Simulation summary

MoRuAl(110) surface [I4mm, tetragonal], t_film = 8.3 Å / r2SCAN / mean distance to the nearest neighbour 2.546 Å / distance between the film's outermost nuclei 6.524 Å / shortest distance between two atoms 2.527 Å
TiGe [Cmcm], (001) surface, 5.5 Å film / vdW-DF2 / work function 4.0 eV
Sc3Ru2Al [P4/mmm], (101) surface, 6.1 Å film / HSE06 (remark: doubtful: it includes the strain energy of another functional's geometry) / surface energy 2.0 J/m2
Na3Bi [P-3c1] / r2SCAN+D4 / calculated band gap 0.3 eV; vs observed: Na3Bi (6-layer polytype, P63/mmc): band gap = 0.07 eV (film, 3 layers, 4.5 K, scanning tunnelling spectroscopy)
In3GaPSb3 [R3m, rhombohedral], selenium on the phosphorus site (SeP), 1 out of 4 / mBEEF / density of states within about 0.4 eV of the Fermi level 0.120 states/eV per atom
Cs3KAg2SbAs [Pm, monoclinic] / MACE-MPA-0 (machine-learned potential) / shear modulus (Hill average) 5.59 GPa / Young's modulus (Hill average) 14.92 GPa / highest zone-centre vibration of the computed cell 204.5 cm⁻¹ / energy of mixing from Cs3KAg2Sb2 and Cs3KAg2As2 in the Pm structure -1.475 meV/atom / Poisson's ratio (Hill average) 0.335 / longitudinal speed of sound in a polycrystal 2.229 km/s
ThCdNAs [R-3m, rhombohedral], sulfur on the nitrogen site (SN), 1 out of 8 / MS1 / net spin moment of the cell 0.999 μB / largest spin moment on one atom 0.117 μB
RbK2OsO4 [I-4m2, tetragonal] / MACE-MPA-0+D3(BJ) (machine-learned potential) / lowest optical phonon at the zone centre (negative if imaginary) 70.31 cm⁻¹